Simulation summary

GGA-PBEsol run on TiSeTe, sheet (remark: doubtful) finished: vacuum work function = 4.84 eV
GGA-PBE run on HfWO4 (P21) finished: ΔEf = -2.52 eV per atom
GGA-PBE run on Li4Cl3Br (R-3m), at 2 GPa finished: unit-cell parameter a = 3.642 Å, unit cell dimension c = 35.63 Å, density ρ = 2.604 g/cc, average nearest-neighbour interatomic distance = 2.562 Å, shortest Li–neighbor distance in the first coordination shell = 2.549 Å, longest Li–neighbour distance in the first coordination sphere = 2.650 Å
GGA-PBEsol run on tetragonal SrPbF4 (#123) finished: theoretical min. direct gap = 4.843 eV
HSEsol run on cubic NiCo2Te4 (#227) finished: theoretical E_gap = 0.00 eV
SevenNet-0 (machine-learned potential) run on cubic ThNi2 (#227) finished: min. optical phonon freq. at Γ (imag. as negative) = 72.84 cm⁻¹
PET-OMAD-S (machine-learned potential) run on WMo3N2 (Cm), -3% biaxial strain in the (001) plane finished: strain energy per atom = 31.31 meV per atom, mean in-plane stress (negative in compression) = -14.59 GPa
GGA-PBE run on tetragonal Co2CuAl (#123) finished: mean atomic volume = 11.5 Å3/atom
rSCAN run on trigonal HgAl2SiO6 (#164) finished: CBM effective mass = 0.31 m0
RPBE run on orthorhombic LiZrNbAg (#25), constrained to the LiZrNbCu lattice finished: D(E) averaged from about 0.2 eV below to about 0.2 eV above EF = 0.846 states/eV per atom
GGA-PBEsol run on L10 NiFe (P4/mmm), -1% biaxial strain in the (001) plane finished: lattice strain perpendicular to the (001) planes = 1.001 %
GGA-PBE run on Ge2N2O (C2/m) finished: shortest interatomic distance involving Ge = 1.824 Å
PBE+D3(BJ) run on hexagonal ReSTe (#186) finished: mean atomic volume = 19.8 Å3/atom; vs experimental value: ReSTe (F-43m): volume 21.19 Å³/atom (diffraction)
PET-OMAD-S (machine-learned potential) run on SnNb3C2Ge2 (P3m1) finished: min. optical phonon freq. at Γ (imag. as negative) = -69.60 cm⁻¹
GGA-PBE run on monoclinic HfO2, under biaxial strain of -1.5% in the (100) plane finished: mean atomic volume = 11.6 Å3/atom; vs experimental value: unstrained HfO2 (P21/c): volume 11.53 Å³/atom (diffraction)
RPBE run on InI, sheet finished: E_vac − E_CBM = 2.37 eV
PBEsol+D3(BJ) run on trigonal MgCd2ZnS4 (#156) finished: theoretical min. direct gap = 1.509 eV
PET-MAD-S 1.6 (machine-learned potential) run on trigonal Sb3GaAs4 (#156) finished: mean atomic volume = 29.4 Å3/atom
GGA-PBE run on TiPtS3Se, sheet, on the lattice of SnPtS3Se (remark: doubtful) finished: E_vac − E_CBM = 5.48 eV
DFT-LDA run on orthorhombic WNbO4 (#65) finished: mean atomic volume = 11.3 Å3/atom
GGA-PBEsol run on rhombohedral Co2Ni2Pd (#166), constrained to the Co2Ni2Cu lattice finished: average nearest-neighbour interatomic distance = 2.401 Å, mean distance between the palladium site and the 12 closest atoms = 2.519 Å
AM05 run on cubic ZrGa12 (#225) finished: D(E) averaged from about 0.4 eV below to about 0.4 eV above EF = 0.386 states/eV per atom
rev-vdW-DF2 run on tetragonal CdSnO2 (#99) finished: unit-cell parameter a = 3.973 Å, unit cell dimension c = 4.411 Å, density ρ = 6.277 g/cc, average nearest-neighbour interatomic distance = 2.223 Å
LAK run on cubic Zr3NbC4 (#221) finished: D(E) averaged from about 0.2 eV below to about 0.2 eV above EF = 0.186 states/eV per atom
r²SCAN run on trigonal InGa2Sb3 (#156), pressurized to 1.5 GPa finished: unit-cell parameter a = 4.393 Å, unit cell dimension c = 10.81 Å, density ρ = 5.695 g/cc, average nearest-neighbour interatomic distance = 2.659 Å, mean distance between the gallium site and the 4 closest atoms = 2.662 Å
PET-OMAD-S (machine-learned potential) run on trigonal InGa2SbBi2 (#156) finished: C44 = 15.11 GPa, Poisson's ratio (Voigt–Reuss–Hill average) = 0.308, longitudinal wave velocity of the polycrystalline aggregate = 3.086 km s⁻¹, polycrystalline transverse sound velocity = 1.626 km s⁻¹, elastic Debye temperature θD = 169.4 K
GGA-PBEsol run on Hf2SnGeO8 (P2/m) finished: polycrystalline transverse sound velocity = 3.589 km s⁻¹, elastic Debye temperature θD = 526.6 K
GGA-PBEsol run on MgZnSSe (P3m1) finished: mean atomic volume = 22.5 Å3/atom
HSE run on WS2, sheet, +1% biaxial strain in its plane finished: E_vac − E_CBM = 4.00 eV
GGA-PBE run on monoclinic ordered Zr0.5Ti0.5O2 (#11), under biaxial strain of -0.75% in the (100) plane finished: unit-cell parameter a = 5.378 Å, unit-cell edge length b = 3.434 Å, unit cell dimension c = 7.358 Å, density ρ = 5.082 g/cc, average nearest-neighbour interatomic distance = 1.971 Å, shortest O–neighbor distance in the first coordination shell = 1.929 Å; vs experimental value: unstrained Zr0.5Ti0.5O2 (orthorhombic, Pbcn): density 5.06 g/cm³
LAK run on BiO2 (P42/mnm), at 8 GPa finished: D(E) averaged from about 0.2 eV below to about 0.2 eV above EF = 0.338 states/eV per atom
GGA-PBE run on tetragonal Mg2SnSiN4 (#82) finished: ΔEf = -0.66 eV per atom